Crystal & Symmetry & Case & Theory & Result & measured \\
\hline
sphalerite ZnTe & - & - & PBEsol & shear modulus (Hill average) 24.15 GPa; Young's modulus (Hill average) 62.75 GPa; elastic constant C11 72.90 GPa; elastic constant C12 41.57 GPa; elastic constant C44 32.29 GPa & shear modulus = 23 GPa (polycrystal, 298 K), Young's modulus = 61.1 GPa, C11 = 71.34 GPa (cubic, single crystal, 298 K, constant E), C12 = 40.7 GPa (cubic), C44 = 30.8 GPa (cubic) \\
3C-SiC & F-43m & - & PBEsol & shear modulus (Hill average) 187.2 GPa; Young's modulus (Hill average) 438.4 GPa; elastic constant C11 390.3 GPa; elastic constant C12 137.8 GPa; elastic constant C44 243.8 GPa & shear modulus = 192 GPa (zinc blende (3C, beta), quoted earlier experiment), Young's modulus = 450 GPa (polycrystal, CVD, average of commercial grades), C11 = 390 GPa (cubic), C12 = 142 GPa (cubic), C44 = 250 GPa (3C) \\
tetragonal perovskite PbTiO3 & - & - & PET-OMAD-S (machine-learned potential) & shear modulus (Hill average) 42.80 GPa; Young's modulus (Hill average) 108.0 GPa; elastic constant C11 228.7 GPa; elastic constant C12 99.98 GPa; elastic constant C13 71.36 GPa; elastic constant C33 48.49 GPa & Young's modulus = 81 GPa (298 K), C11 = 235 GPa (perovskite, 300 K, Brillouin scattering), C12 = 97 GPa (perovskite, 300 K, Brillouin scattering), C13 = 70 GPa (tetragonal), C33 = 60 GPa (single crystal, Brillouin scattering) \\
rutile GeO2 & P42/mnm & +4.5% biaxial strain in the (100) plane & PBEsol & shear modulus (Hill average) 119.0 GPa; Young's modulus (Hill average) 294.2 GPa; energy relative to the unstrained cell 44.62 meV/atom; mean in-plane stress, positive in tension 16.48 GPa; Poisson's ratio (Hill average) 0.236 & unstrained GeO2 (rutile, P42/mnm): Poisson's ratio = 0.256 (293 K, Hill average of single-crystal elastic constants, ultrasonic pulse); unstrained GeO2 (tetragonal, P42/mnm): shear modulus = 150 GPa (isotropic average), Young's modulus = 378 GPa \\
RuO2 & P42/mnm & - & PET-OMAD-S (machine-learned potential) & shear modulus (Hill average) 91.99 GPa; Young's modulus (Hill average) 247.2 GPa; elastic constant C11 289.9 GPa; elastic constant C12 249.7 GPa; elastic constant C13 194.8 GPa; elastic constant C33 575.2 GPa & - \\
rhombohedral perovskite KO3Nb & - & - & PET-OMAD-S (machine-learned potential) & shear modulus (Hill average) 44.07 GPa; Young's modulus (Hill average) 118.1 GPa; elastic constant C11 221.8 GPa; elastic constant C12 89.37 GPa; elastic constant C13 65.52 GPa; elastic constant C33 222.8 GPa & - \\
YGaN2 & P3m1 & - & PET-OMAD-S (machine-learned potential) & shear modulus (Hill average) 35.72 GPa; Young's modulus (Hill average) 98.20 GPa; elastic constant C11 183.8 GPa; elastic constant C12 101.3 GPa; elastic constant C13 106.6 GPa; elastic constant C33 179.8 GPa & - \\
rock-salt MgO & - & - & PBEsol & shear modulus (Hill average) 124.9 GPa; Young's modulus (Hill average) 296.4 GPa; elastic constant C11 292.0 GPa; elastic constant C12 90.36 GPa; elastic constant C44 144.2 GPa & shear modulus = 130 GPa, Young's modulus = 332 GPa (298 K, Irtran 5), C11 = 286 GPa (periclase, single crystal, 298 K), C12 = 95 GPa (cubic, single crystal, 298 K), C44 = 148 GPa (periclase, single crystal, 298 K) \\
TaWMoP3 & P-6 & - & PET-OMAD-S (machine-learned potential) & shear modulus (Hill average) 114.4 GPa; Young's modulus (Hill average) 292.1 GPa; elastic constant C11 293.8 GPa; elastic constant C12 132.3 GPa; elastic constant C13 186.9 GPa; elastic constant C33 428.1 GPa & - \\
KO3Br & R3m & - & PBEsol & shear modulus (Hill average) 14.60 GPa; Young's modulus (Hill average) 35.66 GPa; elastic constant C11 48.69 GPa; elastic constant C12 14.62 GPa; elastic constant C13 13.36 GPa & - \\
inverse perovskite Sc3InC & - & - & PET-OMAD-S (machine-learned potential) & shear modulus (Hill average) 80.36 GPa; Young's modulus (Hill average) 189.9 GPa; elastic constant C11 212.2 GPa; elastic constant C12 43.02 GPa; elastic constant C44 77.66 GPa; Poisson's ratio (Hill average) 0.182 & - \\
antiperovskite Sr3NSb & Pm-3m & - & PBEsol & shear modulus (Hill average) 41.20 GPa; Young's modulus (Hill average) 97.13 GPa; elastic constant C11 110.2 GPa; elastic constant C12 20.47 GPa; elastic constant C44 38.94 GPa & - \\
rhombohedral Al4C3 & R-3m & at 16 GPa & PBEsol & shear modulus (Hill average) 127.0 GPa; Young's modulus (Hill average) 320.6 GPa; elastic constant C11 413.5 GPa; elastic constant C12 181.9 GPa; elastic constant C13 90.56 GPa & - \\
MgCd2S3 & P3m1 & - & PBEsol & shear modulus (Hill average) 17.67 GPa; Young's modulus (Hill average) 48.31 GPa; elastic constant C11 90.44 GPa; elastic constant C12 48.84 GPa; elastic constant C13 42.61 GPa & - \\
CaRu2Ge2 & I4/mmm & - & PET-OMAD-S (machine-learned potential) & shear modulus (Hill average) 51.26 GPa; Young's modulus (Hill average) 132.9 GPa; elastic constant C11 183.6 GPa; elastic constant C12 61.49 GPa; elastic constant C13 84.50 GPa; elastic constant C33 151.7 GPa & - \\
Li2PdGa & F-43m & - & PET-OMAD-S (machine-learned potential) & shear modulus (Hill average) 27.62 GPa; Young's modulus (Hill average) 73.54 GPa; elastic constant C11 87.63 GPa; elastic constant C12 65.29 GPa; elastic constant C44 49.78 GPa; Poisson's ratio (Hill average) 0.332 & - \\
parascandolaite (KMgF3) & - & - & PET-OMAD-S (machine-learned potential) & shear modulus (Hill average) 45.97 GPa; Young's modulus (Hill average) 113.7 GPa; elastic constant C11 137.5 GPa; elastic constant C12 39.28 GPa; elastic constant C44 44.00 GPa; highest zone-centre vibration of the computed cell 496.7 cm⁻¹ & shear modulus = 48.75 GPa (perovskite, single crystal, 293 K, Hill average of single-crystal constants, ultrasonic pulse), C11 = 138 GPa, C12 = 44.1 GPa (298 K, ultrasonic pulse superposition), C44 = 49.83 GPa \\
Zn3CdTe4 & P-43m & - & PBEsol & shear modulus (Hill average) 20.65 GPa; Young's modulus (Hill average) 54.23 GPa; highest zone-centre vibration of the computed cell 179.6 cm⁻¹; energy of mixing from CdTe and ZnTe in the F-43m structure 9.815 meV/atom; Poisson's ratio (Hill average) 0.313; longitudinal speed of sound in a polycrystal 3.630 km/s & - \\
Ru2AlSi & P4/mmm & superlattice with 1/1 periodicity & optB86b-vdW & shear modulus (Hill average) 121.8 GPa; Young's modulus (Hill average) 312.3 GPa; Drude plasma energy (mean over directions) 6.473 eV; Drude plasma energy (in the basal plane) 6.597 eV; Drude plasma energy (along c) 6.218 eV; resistivity times mean free path, ρλ (mean over directions) 9.222 10⁻¹⁶ Ω m² & - \\
InAlNSb & P3m1 & - & PET-OMAD-S (machine-learned potential) & shear modulus (Hill average) 15.78 GPa; Young's modulus (Hill average) 43.91 GPa; elastic constant C11 87.56 GPa; elastic constant C12 65.64 GPa; elastic constant C13 41.07 GPa; elastic constant C33 139.9 GPa & - \\
GaB3P4 & P-43m & - & PET-OMAD-S (machine-learned potential) & shear modulus (Hill average) 95.81 GPa; Young's modulus (Hill average) 232.7 GPa; highest zone-centre vibration of the computed cell 702.8 cm⁻¹; energy of mixing from BP and GaP in the F-43m structure 196.9 meV/atom; Poisson's ratio (Hill average) 0.214; Vickers hardness (empirical estimate) 14.47 GPa & - \\
LuOF & R-3m & - & PBEsol & shear modulus (Hill average) 69.32 GPa; Young's modulus (Hill average) 181.1 GPa; elastic constant C11 255.3 GPa; elastic constant C12 115.4 GPa; elastic constant C13 111.0 GPa & - \\
zinc-blende BeSe & F-43m & at 10 GPa & PBEsol & shear modulus (Hill average) 60.18 GPa; Young's modulus (Hill average) 154.1 GPa; elastic constant C11 171.5 GPa; elastic constant C12 89.78 GPa; elastic constant C44 77.99 GPa & - \\
YScAlN3 & P3m1 & -2% biaxial strain parallel to (0001) & PBEsol & shear modulus (Hill average) 139.1 GPa; Young's modulus (Hill average) 347.1 GPa; elastic constant C11 418.2 GPa; elastic constant C12 152.5 GPa; elastic constant C13 111.0 GPa & - \\